Task: estimate the PET-MAD-S 1.6 (machine-learned potential) result for ordered Ba0.5Sr0.5Ti0.5Hf0.5O3 (I-4) (+1% biaxial strain in the (110) plane).
Answer: volume 13 Å³ per atom

Task: estimate the DFT (PBEsol) result for the Co-Cu-Pt compound Co3Cu4Pt (P3m1) (+0.8% biaxial strain in the (0001) plane).
Answer: strain normal to the (0001) plane -0.560 %

Task: estimate the PET-OMat-S (machine-learned potential) result for alpha-tungstic oxide (P4/nmm) (+1.5% uniaxial strain along [001]).
Answer: volume 14 Å³ per atom
Experiment gives unstrained WO3 (P4/nmm) a volume of 13.83 Å³/atom (diffraction).

Task: estimate the SevenNet-l3i5 (machine-learned potential) result for Ge6SiO8 (P63mc) (remark: without LO-TO splitting).
Answer: highest zone-center phonon 811 cm⁻¹

Q: What does DFT-LDA give for Nb2SC MAX phase (remark: doubtful: it includes the strain energy of another functional's geometry)?
A: The formation energy is -1.0 eV per atom.

Q: What does MACE-MPA-0+D3(BJ) (machine-learned potential) give for ZrHfO3Se (Pmm2)?
A: The formation energy is -2.9 eV per atom.

Q: What does DFT (PBE) give for Ni3Y2PCl (R3m) (-2% uniaxial strain along [0001])?
A: The mean transverse strain is 0.791 %.

Task: estimate the MACE-MPA-0+D3(BJ) (machine-learned potential) result for Li9P2N (R-3m) (+1.5% biaxial strain in the (10-10) plane).
Answer: energy relative to the unstrained cell 2.146 meV/atom and mean in-plane stress, positive in tension 1.399 GPa

Task: estimate the DFT (PBE) result for ordered Sc0.5In0.5N (P4/mmm).
Answer: formation energy -0.9 eV per atom

Q: What does SevenNet-0 (machine-learned potential) give for IrCo3SiGe (Pm)?
A: The volume is 12 Å³ per atom.

Q: What does DFT-LDA give for cadmium platinum hydride (CdPtH6) (R-3) (at 1.5 GPa)?
A: The electron effective mass is 0.37 electron masses.

Task: estimate the r2SCAN meta-GGA result for gallium aluminum nitride (Ga5AlN6) (P31m) (+1.5% biaxial strain in the (0001) plane).
Answer: static dielectric constant 10

Task: estimate the r2SCAN meta-GGA result for Al2GaAsSb2 (Imm2) (at 6 GPa).
Answer: lowest optical phonon at the zone centre (negative if imaginary) 60.73 cm⁻¹

Q: What does DFT (PBEsol) give for a 2D sheet of ordered MgBr1.5Cl0.5?
A: The electron affinity is 3.2 eV.

Task: estimate the DFT-LDA result for the Mn-Fe-Pt-Pd compound MnFe3Pt2Pd2 (Pmmm) (+2.4% uniaxial strain along [100]).
Answer: magnetic moment 1.6 μB per atom

Task: estimate the DFT (PBEsol) result for Y2InGaO6 (P-6m2) (+1% biaxial strain in the (10-10) plane).
Answer: electron effective mass 0.37 electron masses

Q: What does DFT-LDA give for protoenstatite (magnesium metasilicate) (-3% biaxial strain in the (010) plane)?
A: The hole mass (harmonic mean over directions) is 2.362 m_e, the energy relative to the unstrained cell is 14.58 meV/atom and the mean in-plane stress, positive in tension is -7.380 GPa.

Q: What does DFT (PBEsol) give for mercury zinc telluride (Hg2ZnTe3) (C2) (remark: doubtful)?
A: The mean electronic relative permittivity is 17.26.

Q: What does DFT-LDA give for a 2D sheet of ordered TiSTe0.75Se0.25?
A: The lattice constant a is 6.880 Å, the mean distance to the nearest neighbour is 2.470 Å and the height between the outermost atoms is 3.182 Å.

Task: estimate the MACE-MPA-0 (machine-learned potential) result for In2AlAs2Sb (P3m1) (-2.4% biaxial strain in the (0001) plane) (remark: without LO-TO splitting).
Answer: highest zone-center phonon 328 cm⁻¹

Task: estimate the GFN1-xTB (tight binding) result for Ti2N (P-3m1).
Answer: volume 12 Å³ per atom
In the lab, Ti2N (I41/amd) shows a volume of 12.58 Å³/atom (diffraction).

Task: estimate the revPBE result for ordered Mn3Sn0.5Ge0.5 (P4/mmm) (remark: not the ground state).
Answer: magnetic moment 1.6 μB per atom

Task: estimate the DFT (PBE) result for HfTiO4 (P21212) (-3% biaxial strain in the (001) plane) (remark: doubtful).
Answer: electron effective mass 6.83 electron masses

Task: estimate the revPBE result for tantalum nickel silicide (TaNiSi) (F-43m) (on the lattice of VNiSi).
Answer: magnetic moment 0.0 μB per atom